Calculated properties

r2SCAN+rVV10 gives rhombohedral BrGdH<sub>2</sub> in R-3m a net magnetic moment μ of 0.00 μB/atom.
r2SCAN+U predicts that Ca2NiNbO6 in P21/m has a net magnetic moment μ of 0.10 μB/atom.
r2SCAN+U+rVV10 predicts that monoclinic lithium cerium manganese chloride (Li<sub>2</sub>CeMnCl<sub>8</sub>) in P2/m has a net magnetic moment μ of 0.42 μB/atom.
r2SCAN predicts that tetragonal vanadium hydride (VH<sub>2</sub>) in I4/mmm has a net magnetic moment μ of 0.00 μB/atom.
r2SCAN+rVV10 predicts that the sodium silver cerium chloride NaAg2CeCl8 in P2/m, no. 10 has a net magnetic moment μ of 0.00 μB/atom.
r2SCAN+U gives LuVO3 in Pnma a net magnetic moment μ of 0.40 μB/atom.
r2SCAN+rVV10 gives monoclinic Br<sub>7</sub>IPu<sub>3</sub> in Cm a net magnetic moment μ of 1.45 μB/atom.
r2SCAN+rVV10 gives rhombohedral P<sub>2</sub>ScSe<sub>6</sub> in R3 a net magnetic moment μ of 0.11 μB/atom.
r2SCAN gives monoclinic bismuth iron oxide (Bi<sub>5</sub>Fe<sub>2</sub>O<sub>12</sub>) in C2/m a net magnetic moment μ of 0.00 μB/atom.
r2SCAN gives LiO<sub>4</sub>V<sub>2</sub> spinel a net magnetic moment μ of 0.43 μB/atom.
r2SCAN gives MnNb4S8 in P63/mmc a net magnetic moment μ of 0.29 μB/atom. Experimentally, it has a saturation moment per atom of 0.3231 μB (2H-NbS2 intercalate with 2a x 2a Mn superstructure, single crystal, 2 K, SQUID-VSM magnetometry).
r2SCAN+rVV10 gives trigonal At<sub>2</sub>Ti in P-3m1 a net magnetic moment μ of 0.00 μB/atom.